{"formula": "K2CeInCl8", "sg": "P2/m", "xc": "r2SCAN+U", "computed bandgap energy [eV]": 2.06}
{"formula": "La4GaPS2", "sg": "No. 10", "xc": "r2SCAN+rVV10", "computed bandgap energy [eV]": 0.00}
{"formula": "Sr2FeTaO6", "sg": "No. 14", "xc": "GW (G0W0 from r2SCAN)", "computed bandgap energy [eV]": 3.24, "lab value": "Sr2FeTaO6 (alloy, Pnma): band gap 2.08 eV (nanostructure, diffuse reflectance)"}
{"formula": "Cu2SF", "sg": "No. 166", "xc": "DFT (r2SCAN)", "computed bandgap energy [eV]": 0.00}
{"formula": "NaBaCrCl6", "sg": "No. 149", "xc": "hybrid DFT (HSE06)", "computed bandgap energy [eV]": 4.19}
{"formula": "WFe5Ir6", "sg": "No. 71", "xc": "DFT (r2SCAN)", "computed bandgap energy [eV]": 0.00}
{"formula": "Sr2ZnPN", "sg": "No. 11", "xc": "hybrid DFT (HSE06)", "computed bandgap energy [eV]": 1.69}
{"formula": "SrPt2S4", "sg": "No. 11", "xc": "hybrid DFT (HSE06)", "computed bandgap energy [eV]": 2.02}
{"formula": "YHfN2", "sg": "R-3m", "xc": "DFT (r2SCAN)", "computed bandgap energy [eV]": 0.00}
{"formula": "SrCuH3", "sg": "No. 36", "xc": "hybrid DFT (HSE06)", "computed bandgap energy [eV]": 2.01}
{"formula": "GdBiO2I2", "sg": "No. 99", "xc": "hybrid DFT (HSE06)", "computed bandgap energy [eV]": 2.59}
{"formula": "hafnia (HfO2)", "sg": "No. 61", "xc": "hybrid DFT (HSE06)", "computed bandgap energy [eV]": 5.66, "lab value": "HfO2 (monoclinic, P21/c): band gap 5.7 eV"}
{"formula": "YSc2P3", "sg": "No. 71", "xc": "hybrid DFT (HSE06)", "computed bandgap energy [eV]": 0.00}
{"formula": "2H-molybdenum disulphide", "sg": "No. 194", "xc": "hybrid DFT (HSE06)", "computed bandgap energy [eV]": 1.44}
{"formula": "RbPtPaS3", "sg": "No. 63", "xc": "hybrid DFT (HSE06)", "computed bandgap energy [eV]": 1.42}
{"formula": "Cu3Au-type MnPt3", "xc": "DFT (r2SCAN)", "computed bandgap energy [eV]": 0.00}
{"formula": "LaAu8Al4", "sg": "No. 139", "xc": "DFT (r2SCAN)", "computed bandgap energy [eV]": 0.00}
{"formula": "GaCrNbO6", "sg": "No. 102", "xc": "hybrid DFT (HSE06)", "computed bandgap energy [eV]": 1.78}
{"formula": "BaSr2TeO6", "sg": "No. 148", "xc": "hybrid DFT (HSE06)", "computed bandgap energy [eV]": 4.99, "lab value": "BaSr2TeO6 (phase not stated): optical gap 5.11 eV (powder, doped with Dy3+, x = 0.10, diffuse reflectance Tauc plot)"}
{"formula": "ordered Cs0.5K1.5UTe3", "sg": "No. 12", "xc": "hybrid DFT (HSE06)", "computed bandgap energy [eV]": 1.89}
{"formula": "ZrIrP", "sg": "No. 189", "xc": "hybrid DFT (HSE06)", "computed bandgap energy [eV]": 0.00}
{"formula": "Sr3Fe2OsO9", "sg": "P-3m1", "xc": "hybrid DFT (HSE06)", "computed bandgap energy [eV]": 0.63}
{"formula": "Pd2Ge", "sg": "Pnma", "xc": "hybrid DFT (HSE06)", "computed bandgap energy [eV]": 0.00}
{"formula": "SiCl3F", "sg": "Pnma", "xc": "r2SCAN+rVV10", "computed bandgap energy [eV]": 6.46}
{"formula": "BaSr17", "sg": "No. 12", "xc": "DFT (r2SCAN)", "computed bandgap energy [eV]": 0.00}
{"formula": "Rb3PrNd2S6", "sg": "C2/m", "xc": "hybrid DFT (HSE06)", "remark": "4f levels left out", "computed bandgap energy [eV]": 3.12}
{"formula": "BaMgHgCl6", "sg": "No. 149", "xc": "r2SCAN+rVV10", "computed bandgap energy [eV]": 3.37}
{"formula": "Rb3HgF6", "sg": "No. 14", "xc": "hybrid DFT (HSE06)", "computed bandgap energy [eV]": 1.56}
{"formula": "Rb2SrCuF6", "sg": "No. 139", "xc": "hybrid DFT (HSE06)", "computed bandgap energy [eV]": 4.59}
{"formula": "YScB4", "sg": "No. 71", "xc": "DFT (r2SCAN)", "computed bandgap energy [eV]": 0.00}
{"formula": "Yb2GaPO6", "sg": "No. 87", "xc": "DFT (r2SCAN)", "computed bandgap energy [eV]": 0.00}
{"formula": "CrVTe4", "sg": "No. 12", "xc": "hybrid DFT (HSE06)", "computed bandgap energy [eV]": 0.00}